Q: What does HISS give for the tetragonal La<sub>2</sub>FeAlO<sub>6</sub>(100) surface (space group I4/m) (film thickness 10.8 Å) (remark: not the ground state)?
A: The net magnetization is 0.50 μ_B/atom.

Q: What does DFT-HSE06 give for tetragonal Cu<sub>2</sub>MnSiS<sub>4</sub> (space group I-42m)?
A: The net magnetization is 0.62 μ_B/atom.

Task: estimate the DFT-PBEsol result for a thin film exposing the (110) face of Ti<sub>4</sub>IrCu (around 8 angstroms thick, outermost copper swapped out for gold).
Answer: net magnetization 0.12 μ_B/atom

Task: estimate the DFT-r2SCAN result for a sheet of MnPd2O6 (space group P-31m) (2 layers).
Answer: net magnetization 0.33 μ_B/atom

Q: What does HISS give for the (100) face of tetragonal EuHBr (europium hydride bromide) (space group P4/nmm) (film thickness 4.1 Å)?
A: The net magnetization is 2.33 μ_B/atom.

Q: What does mTASK give for the dittmarite-type KH<sub>2</sub>MnPO<sub>5</sub>(100) surface (film thickness 11.3 Å) (remark: not the ground state)?
A: The net magnetization is 0.50 μ_B/atom.

Task: estimate the DFT-r2SCAN result for the tetragonal Cr<sub>2</sub>As(001) surface (space group P4/nmm) (film thickness 6.2 Å).
Answer: net magnetization 1.82 μ_B/atom

Q: What does HISS give for tetragonal Ti<sub>3</sub>Au<sub>5</sub> (space group P4/mmm)?
A: The net magnetization is 0.46 μ_B/atom.

Task: estimate the HISS result for the (010) surface of Rb4NiO4 (space group C2/m) (6.3 Å film).
Answer: net magnetization 0.22 μ_B/atom

Q: What does DFT (LDA) give for the (11-20) surface of La2ZnVO6 (space group R-3) (5.6 Å film)?
A: The net magnetization is 0.10 μ_B/atom.

Q: What does DFT-HSE06 give for the (11-20) surface of RuCo3 (space group P-6m2) (5.1 Å film)?
A: The net magnetization is 1.90 μ_B/atom.

Task: estimate the vdW-DF-cx result for a sheet of HgIrCl6 (space group C2) (2 layers).
Answer: net magnetization 0.04 μ_B/atom

Task: estimate the DFT-r2SCAN result for monoclinic CsRb<sub>2</sub>Cr<sub>3</sub>Se<sub>6</sub> (space group Cm).
Answer: net magnetization 0.75 μ_B/atom

Q: What does DFT-PBEsol give for the (001) surface of Co4Ni (space group Immm) (6.1 Å film)?
A: The net magnetization is 1.52 μ_B/atom.

Task: estimate the DFT (LDA) result for tetragonal MgMnCu<sub>2</sub>S<sub>4</sub> (space group I-42m).
Answer: net magnetization 0.38 μ_B/atom

Q: What does DFT-r2SCAN give for Mn4AlZn3 (space group I4/mmm)?
A: The net magnetization is 1.64 μ_B/atom.

Q: What does PBEsol+SOC give for the monoclinic Zn<sub>2</sub>Cr<sub>3</sub>O<sub>8</sub>(100) surface (space group C2/m) (film thickness 9.5 Å)?
A: The net magnetization is 0.46 μ_B/atom.

Q: What does DFT-PBEsol give for the tetragonal U<sub>2</sub>O<sub>2</sub>Te(101) surface (space group I4/mmm) (film thickness 11.1 Å)?
A: The net magnetization is 1.19 μ_B/atom.

Q: What does DFT-r2SCAN give for a thin film exposing the (10-10) face of Hf<sub>6</sub>CuTe<sub>2</sub> (about 13 Å thick, orientation given in the ordered crystal's axes, with titanium in place of the outermost hafnium)?
A: The net magnetization is 0.27 μ_B/atom.

Task: estimate the DFT-r2SCAN result for the trigonal Rb<sub>2</sub>LiCrBr<sub>6</sub>(10-10) surface (space group P-3m1) (film thickness 12.6 Å).
Answer: net magnetization 0.30 μ_B/atom

Task: estimate the DFT-PBEsol result for a thin film exposing the (110) face of Ir<sub>2</sub>Co (t<sub>film</sub> ≈ 9 Å, surface ∥ parent {100}_cubic, outermost Co → Rh).
Answer: net magnetization 0.22 μ_B/atom

Task: estimate the HLE17 result for a thin film exposing the (110) face of RhPt<sub>4</sub> (t<sub>film</sub> ≈ 9 Å, surface ∥ parent {210}_cubic, outermost Pt → Co).
Answer: net magnetization 0.89 μ_B/atom

Q: What does DFT-r2SCAN give for the rhombohedral RhCo<sub>2</sub>Al<sub>4</sub>(10-11) surface (space group R-3m) (film thickness 10.4 Å)?
A: The net magnetization is 0.16 μ_B/atom.

Q: What does PBEsol+SOC give for tetragonal CoPt<sub>4</sub> (space group I4/m)?
A: The net magnetization is 0.55 μ_B/atom.

Q: What does DFT-HSE06 give for the orthorhombic Na<sub>2</sub>AuCoO<sub>4</sub>(010) surface (space group Amm2) (film thickness 9.0 Å) (remark: not the ground state)?
A: The net magnetization is 0.25 μ_B/atom.

Task: estimate the AM05 result for L21 Ni<sub>2</sub>MnIn.
Answer: net magnetization 1.03 μ_B/atom
In experiments on it, the saturation moment per atom is 1.1 μB (powder, ground-state spontaneous magnetisation).

Task: estimate the HISS result for the hexagonal Mn<sub>4</sub>AlSnC<sub>2</sub>(11-20) surface (space group P-6m2) (film thickness 7.3 Å) (remark: not the ground state).
Answer: net magnetization 1.54 μ_B/atom

Q: What does DFT-r2SCAN give for monoclinic FeCo<sub>2</sub>Pd<sub>2</sub> (space group Cm)?
A: The net magnetization is 1.47 μ_B/atom.

Task: estimate the DFT-r2SCAN result for a thin film exposing the (100) face of Hf<sub>4</sub>Se (around 8 angstroms thick, outermost hafnium swapped out for titanium).
Answer: net magnetization 0.31 μ_B/atom

Task: estimate the DFT-PBEsol result for the tetragonal Hf<sub>2</sub>CrN<sub>3</sub>(001) surface (space group I4/mmm) (film thickness 19.7 Å).
Answer: net magnetization 0.41 μ_B/atom

Q: What does DFT-r2SCAN give for the trigonal MoRuIrO<sub>6</sub>(11-20) surface (space group P3m1) (film thickness 6.9 Å) (remark: doubtful)?
A: The net magnetization is 0.11 μ_B/atom.

Task: estimate the BLYP result for the trigonal IrCo<sub>4</sub>Ag<sub>3</sub>(11-20) surface (space group P3m1) (film thickness 6.7 Å).
Answer: net magnetization 0.94 μ_B/atom